DFT results

When karelianite (divanadium trioxide) (+1% biaxial strain in the (11-20) plane) is calculated with DFT-r2SCAN, the volume per atom is 10.1 Å³/atom. Experiment gives unstrained V2O3 (R-3c) a volume of 9.88 Å³/atom (diffraction).
We ran SG4 on the Hf-Nb-Ga compound Hf₄NbGa₃ (I4/mmm) and found that its volume per atom is 18.1 Å³/atom.
When the Mn-Cu-Ga compound MnCu₂Ga (Fm-3m) (started as I4/mmm) is calculated with DFT-r2SCAN, the volume per atom is 13.0 Å³/atom.
We ran HISS on Hf₂Cu₂GaSiAs₂ (P-4m2) and found that its volume per atom is 16.0 Å³/atom.
When the Hf-Co compound Hf₂Co₇ (C2/m) is calculated with DFT-PBEsol, the volume per atom is 12.3 Å³/atom.
We ran r2SCAN+D3(BJ) on C₂₄H₂₂N₂O₄ (P-1) (remark: doubtful: two programs disagree under rVV10) and found that its volume per atom is 9.0 Å³/atom. As measured, it has a volume of 9.49 Å³/atom (293 K, diffraction).
When trilayer nickelate La-438 (at 4 GPa) is calculated with DFT-r2SCAN, the volume per atom is 13.2 Å³/atom. In the lab, La4Ni3O8 (I4/mmm) at ambient pressure shows a volume of 13.72 Å³/atom (diffraction).
We ran DFT (LDA) on the Nb-V-Rh compound NbV₄Rh (F-43m) and found that its volume per atom is 13.5 Å³/atom.
When lutetium sesquisulfide (R-3m) is calculated with r2SCAN+D3(BJ), the volume per atom is 25.0 Å³/atom.
When TiWS₂Se₂ (P-3m1) (-0.5% biaxial strain in the (0001) plane) is calculated with HSE06+D3(BJ), the volume per atom is 18.3 Å³/atom.
When Mg₂HgSe₂Te (Cm) is calculated with DFT-PBEsol, the volume per atom is 29.2 Å³/atom.
When Ir5Ni3 (I-4m2) is calculated with MACE-MPA-0 (machine-learned potential), the volume per atom is 13.3 Å³/atom.
We ran AM05 on the Ba-Sr-Zn compound Ba₂Sr₂Zn (I4/mmm) (+2.25% uniaxial strain along [100]) and found that its volume per atom is 40.7 Å³/atom.
We ran SevenNet-0 (machine-learned potential) on Zr₂HfTaC₂N₂ (C2/m) and found that its volume per atom is 12.1 Å³/atom.
We ran CHGNet 0.3.0 (machine-learned potential) on sodium indium bismuth iodide (Na₂InBiI₆) (R3) (+0.5% biaxial strain in the (0001) plane) and found that its volume per atom is 43.8 Å³/atom.
We ran DFT-r2SCAN on barium tin titanium oxide (BaSnTi₂O₆) (Cm) and found that its volume per atom is 12.9 Å³/atom.